According to DFT (PBE), trigonal Ru₉Hg₃B₂C (P3̄m1, No. 164) has a total magnetic moment per atom of 0.32 μB per atom. At the revPBE level, tetragonal LiFeAs(100) (P4/nmm, No. 129) (t_film = 7.6 Å) shows a total magnetic moment per atom of 0.62 μB per atom. According to DFT (PBE), tetragonal MgMnGe(100) (P4/nmm, No. 129) (t_film = 5.8 Å) has a total magnetic moment per atom of 0.91 μB per atom. At the DFT (PBEsol) level, cubic Ru₂FeSn(110) (Fm3̄m, No. 225) (t_film = 4.3 Å) shows a total magnetic moment per atom of 0.68 μB per atom. According to DFT (PBE), Cu2Sb-type MnAlGe (P4/nmm, No. 129) has a total magnetic moment per atom of 0.59 μB per atom. Experimentally, it has a net moment of 0.567 μB/atom (extrapolated to 0 K, by magnetisation measurements, on a single crystal). According to DFT (PBE), an ultrathin sheet of CrSBr has a total magnetic moment per atom of 1.00 μB per atom. According to DFT (r2SCAN), rhombohedral SbTiO₃(112̄0) (R3m, No. 160) (t_film = 8.5 Å) (remark: doubtful) has a total magnetic moment per atom of 0.20 μB per atom. At the DFT (r2SCAN) level, rhombohedral Fe₃Ni₂ (R3̄m, No. 166) shows a total magnetic moment per atom of 1.99 μB per atom. As measured, Fe0.6Ni0.4 (alloy, Fm-3m) has a saturation moment per atom of 1.8 μB (experimental value quoted from Swartzendruber et al.). At the DFT (PBEsol) level, cubic Ru₂FePb(110) (Fm3̄m, No. 225) (t_film = 6.6 Å) shows a total magnetic moment per atom of 0.86 μB per atom. According to LDA+U, orthorhombic Cu₂CoO₃(100) (Pmmn, No. 59) (t_film = 3.8 Å) (remark: not the ground state) has a total magnetic moment per atom of 0.50 μB per atom. According to AM05, tetragonal CrNbO₄ (I4̄m2, No. 119) has a total magnetic moment per atom of 0.49 μB per atom. According to optB88-vdW, double perovskite LiLa₂RuO₆(010) (t_film = 11.6 Å) (remark: not the ground state) has a total magnetic moment per atom of 0.30 μB per atom. At the RPBE level, hexagonal PdNi(112̄0) (P6̄m2, No. 187) (t_film = 8.1 Å) shows a total magnetic moment per atom of 0.56 μB per atom. At the DFT (PBE) level, NiAs-type CrSb (P63/mmc) shows a total magnetic moment per atom of 1.42 μB per atom. According to DFT (PBEsol), monoclinic FeMoSi₂(001) (P2₁, No. 4) (t_film = 9.4 Å) has a total magnetic moment per atom of 0.34 μB per atom. At the DFT (PBEsol) level, rhombohedral GdTh₂Fe₉ (R3m, No. 160) shows a total magnetic moment per atom of 1.96 μB per atom. According to PBE+D3(BJ), an ultrathin sheet of tolbachite (CuCl₂) (C2/m, No. 12) (N = 3 layers) has a total magnetic moment per atom of 0.33 μB per atom. According to DFT (PBEsol), the (110) surface of CoPd2Ni2 (I4mm) (5.6 Å film) has a total magnetic moment per atom of 0.83 μB per atom. At the DFT (PBEsol) level, rhombohedral NiPt(101̄0) (R3̄m, No. 166) (t_film = 3.9 Å) shows a total magnetic moment per atom of 0.51 μB per atom. At the DFT (PBEsol) level, orthorhombic FeB₄(010) (t_film = 5.3 Å) shows a total magnetic moment per atom of 0.09 μB per atom. According to optB86b-vdW, alpha-Fe2O3 (R-3c) (remark: doubtful: the cells may be in different spin or electronic states, so their differences needn't come from the stated change) has a total magnetic moment per atom of 1.32 μB per atom. Experiment gives it a saturation moment per atom of 0.002 μB (α (hematite), in a saturating field, along perpendicular to [111], weak ferromagnetic moment of canted antiferromagnet). At the DFT-LDA level, rhombohedral RhCo(101̄0) (R3̄m, No. 166) (t_film = 3.8 Å) shows a total magnetic moment per atom of 1.22 μB per atom. According to BLYP, orthorhombic MnCoPdNi(110) (Pmm2, No. 25) (t_film = 8.5 Å) has a total magnetic moment per atom of 1.60 μB per atom. According to rSCAN, cubic TiFe₃N (Pm3̄m, No. 221) (remark: doubtful) has a total magnetic moment per atom of 1.00 μB per atom.